Simulation summary

compound & symmetry & theory & volume per atom [Å³ per atom] & measured \\
\hline
LaPdScSe3 & P21/m & r²SCAN & 22.7 & - \\
Sc3Mn3Al7Si5 & P63/mmc & r²SCAN & 14.7 & volume = 15.24 Å³/atom (299 K, diffraction) \\
BaCa2Ga2 & C2/m & r²SCAN & 34.4 & - \\
CaCuSi3 & I4mm & r²SCAN & 16.8 & - \\